DFT results

DFT-PBE predicts that yttrium tantalate (space group #109) has a lowest optical phonon frequency at Γ (imaginary shown as negative) of 75.97 1/cm. DFT-r2SCAN predicts that CuAu-ordered silver indium selenide has a lowest optical phonon frequency at Γ (imaginary shown as negative) of 31.58 1/cm. DFT-r2SCAN gives an isolated sheet of Hf3S5Se (biaxial strain ε∥ = +1.5%) a lowest optical phonon frequency at Γ (imaginary shown as negative) of 55.29 1/cm. DFT (LDA) predicts that YRh3C (space group #221) (uniaxial strain ε = +3% along [111]) has a lowest optical phonon frequency at Γ (imaginary shown as negative) of 81.82 1/cm. PET-OMat-S (machine-learned potential) gives MnReS4 (space group #10) a lowest optical phonon frequency at Γ (imaginary shown as negative) of 154.6 1/cm. optB88-vdW gives B2NP (space group #187) a lowest optical phonon frequency at Γ (imaginary shown as negative) of -225.2 1/cm. GFN1-xTB (tight binding) predicts that GeSi3 (space group #115) (biaxially strained by +3.6% in the (100) plane, cell otherwise fixed) has a lowest optical phonon frequency at Γ (imaginary shown as negative) of 111.4 1/cm. r2SCAN+rVV10 predicts that SnO (space group Pmn21) (-2% biaxial strain in the (010) plane) has a lowest optical phonon frequency at Γ (imaginary shown as negative) of 103.0 1/cm. DFT-PBEsol gives HgZnTe2 (space group #160) (+3% (0001) biaxial strain) a lowest optical phonon frequency at Γ (imaginary shown as negative) of 27.80 1/cm. EAM (force field) predicts that alpha-titanium has a lowest optical phonon frequency at Γ (imaginary shown as negative) of 148.0 1/cm. DFT-PBEsol gives Cd2LaSbO6 (space group R-3) a lowest optical phonon frequency at Γ (imaginary shown as negative) of 70.11 1/cm, a one-third of the trace of the high-frequency dielectric tensor of 4.692 and a n∞ (orientational average) of 2.166. DFT (LDA) predicts that an isolated sheet of MoSTe (biaxial strain ε∥ = +3%) has a lowest optical phonon frequency at Γ (imaginary shown as negative) of 161.8 1/cm. DFT-PBEsol predicts that hexagonal InGaO3 (space group #194) (+2% (0001) biaxial strain) has a lowest optical phonon frequency at Γ (imaginary shown as negative) of 84.37 1/cm, a one-third of the trace of the high-frequency dielectric tensor of 4.662 and a n∞ (orientational average) of 2.159. PET-OMat-S (machine-learned potential) gives Ti3CoSi4 (space group #6) a lowest optical phonon frequency at Γ (imaginary shown as negative) of 117.1 1/cm. MACE-MPA-0 (machine-learned potential) gives Ga3AlAs3Sb (space group Cm) a lowest optical phonon frequency at Γ (imaginary shown as negative) of 53.66 1/cm. DFT-PBE predicts that ZrPtSi (space group #62) (sheared by +5.4% between the [001] and [010] axes) has a lowest optical phonon frequency at Γ (imaginary shown as negative) of 69.02 1/cm. DFT-PBE gives an isolated sheet of indium monotelluride a lowest optical phonon frequency at Γ (imaginary shown as negative) of 31.12 1/cm. DFT-PBEsol predicts that lithium hydrosulfide (space group #26) (uniaxially strained by -3% along [010], zero transverse strain) has a lowest optical phonon frequency at Γ (imaginary shown as negative) of -45.85 1/cm, a one-third of the trace of the high-frequency dielectric tensor of 3.359 and a n∞ (orientational average) of 1.833. SevenNet-l3i5+D3(BJ) (machine-learned potential) gives ScInAlN3 (space group #44) a lowest optical phonon frequency at Γ (imaginary shown as negative) of -68.56 1/cm. DFT (LDA) gives RbN2 (space group #139) (-1.5% (100) biaxial strain) a lowest optical phonon frequency at Γ (imaginary shown as negative) of 188.8 1/cm. DFT-PBE predicts that RuCuAl (space group #216) has a lowest optical phonon frequency at Γ (imaginary shown as negative) of 207.7 1/cm. MACE-MPA-0 (machine-learned potential) gives In2TlAlSb4 (space group P-4m2) a lowest optical phonon frequency at Γ (imaginary shown as negative) of 31.41 1/cm. MACE-MPA-0 (machine-learned potential) gives Sn5Ge7 (space group #5) a lowest optical phonon frequency at Γ (imaginary shown as negative) of 20.96 1/cm. PET-OMat-S (machine-learned potential) predicts that Zr2Nb3N5 (space group I4/mmm) has a lowest optical phonon frequency at Γ (imaginary shown as negative) of -187.6 1/cm. DFT-PBE gives Sb2PAs (space group #115) a lowest optical phonon frequency at Γ (imaginary shown as negative) of 29.03 1/cm. DFT-PBE predicts that Mg7Ta (space group #225) has a lowest optical phonon frequency at Γ (imaginary shown as negative) of 89.69 1/cm. MACE-MPA-0+D3(BJ) (machine-learned potential) gives zirconium trisulfide (space group #11) (-2% (001) biaxial strain) a lowest optical phonon frequency at Γ (imaginary shown as negative) of 64.79 1/cm. DFT-PBE predicts that cubic perovskite cesium lead fluoride (+1.5% (001) biaxial strain) (remark: doubtful) has a lowest optical phonon frequency at Γ (imaginary shown as negative) of -31.40 1/cm. DFT-PBE predicts that InAlAsP (space group #25) has a lowest optical phonon frequency at Γ (imaginary shown as negative) of 79.51 1/cm. MACE-MPA-0 (machine-learned potential) gives Sr2MgOsO6 (space group #225) a lowest optical phonon frequency at Γ (imaginary shown as negative) of -102.5 1/cm. DFT-PBEsol gives KBe2BO3F2 (space group #155) (5 GPa) a lowest optical phonon frequency at Γ (imaginary shown as negative) of 111.9 1/cm, a one-third of the trace of the high-frequency dielectric tensor of 2.456, a n∞ (orientational average) of 1.567 and a double refraction (ne − no) of -0.082. When KBe2BO3F2 (R32) at ambient pressure is measured, the refractive index is 1.487 (at 400 nm, in the basal plane) and the size of the birefringence is 0.088 (at 400 nm, optically negative). DFT-PBEsol predicts that stishovite (SiO2) (space group P42/mnm) (-1.2% uniaxial strain along [110]) has a lowest optical phonon frequency at Γ (imaginary shown as negative) of 214.2 1/cm and a one-third of the trace of the high-frequency dielectric tensor of 3.461. Experimentally, unstrained SiO2 (phase not stated) has an electronic permittivity of 2.3 (square of refractive index).